compound, space group, method, volume per atom [A^3/atom], experiment
CsGdLuO₄Rb, "Pmma, No. 51", r2SCAN+rVV10, 17.4, -
BeFeRb₂Te₄Zn, "I222, No. 23", r2SCAN+rVV10, 30.7, -
NiAs-type MgTe, P63/mmc, r2SCAN+rVV10, 26.0, MgTe (P63mc): volume 32.42 Å³/atom (diffraction)
FeNiSi₄, "P4/mmm, No. 123", r²SCAN, 12.6, -
Ga2TeSe, R3m, HSE06+D3, 26.2, -
AgRb₂Te₄V, "Fddd, No. 70", r2SCAN+rVV10, 36.0, -
As₈Ni₈WZr₇, "Pm, No. 6", r²SCAN, 15.1, -
Pd2PtB, C2221, r²SCAN, 13.4, -
CsTi4Ru10Al4As2, I4/mmm, r²SCAN, 16.6, -
AlMg₂₆SbSe₂₆, "F4̄3m, No. 216", HSEsol, 26.1, -
IrAsSe, P213, r²SCAN, 17.8, -
CaCu₄Pd, "F4̄3m, No. 216", r²SCAN, 14.4, -
AsIr₂Rh₂Si₃, "Pc, No. 7", r²SCAN, 14.4, -
RbNa2Th6Mg8P8N6H, I4/mmm, r²SCAN, 19.9, -
Al₈CdCu₆O₂₄Th, "Pm3̄, No. 200", r²SCAN, 9.1, -
Ca₈Mo₇O₃₂V, "P4̄, No. 81", r2SCAN+U, 12.9, -
VW, "Fd3̄m, No. 227", r²SCAN, 14.6, -
F₃₂Ga₇In₈Mo, "Pm, No. 6", r²SCAN, 16.0, -
Al₂LiN₃Sr, "C2/m, No. 12", HSE06, 12.1, -
Li2Ca5(CO3)6·2H2O, Pc, HSE06+D3, 10.9, -
PtIn2, Fm-3m, r²SCAN, 21.9, volume 21.48 Å³/atom (diffraction)
Pt₂Ta, "Cmcm, No. 63", r²SCAN, 16.1, volume 15.90 Å³/atom (diffraction)
Hg₃Li₂Mg₃S₉Si, "Cm, No. 8", r²SCAN, 22.7, -
KCoO2, P4/nmm, r²SCAN, 14.2, volume 14.36 Å³/atom (diffraction)